DFT results

We ran DFT-PBEsol on CoCuGeSi [No. 26] (uniaxially strained by +1.2% along [010]) and found that its cell volume per atom is 13.0 Å³ per atom.
We ran DFT-PBEsol on Pt8GeSi7 [Pm] (-2% uniaxial strain along [001]) and found that its cell volume per atom is 15.0 Å³ per atom.
We ran PET-OMAD-S+D3(BJ) (machine-learned potential) on YLuV2O8 [I-4m2] (+1% biaxial strain in the (001) plane) and found that its cell volume per atom is 13.0 Å³ per atom.
We ran PET-MAD-S 1.6 (machine-learned potential) on Cl3PY2 [No. 123] (uniaxially strained by +1% along [110]) and found that its cell volume per atom is 27.3 Å³ per atom.
When Cl3ILiNa3 [No. 160] (under biaxial strain of +2% in the (0001) plane) is calculated with DFT (LDA), the cell volume per atom is 22.3 Å³ per atom.
When O2PbSTi [No. 25] (under 9 GPa) is calculated with DFT-PBE, the cell volume per atom is 14.9 Å³ per atom.
When CdHgSSe [R3m] (-0.5% uniaxial strain along [0001]) is calculated with Stillinger-Weber (force field), the cell volume per atom is 26.3 Å³ per atom.
When beta-tin elemental silicon [No. 141] (uniaxially strained by +1.2% along [110]) is calculated with DFT-PBEsol, the cell volume per atom is 15.1 Å³ per atom. Experimentally, unstrained Si (Fd-3m) has a volume of 20.02 Å³/atom (diffraction).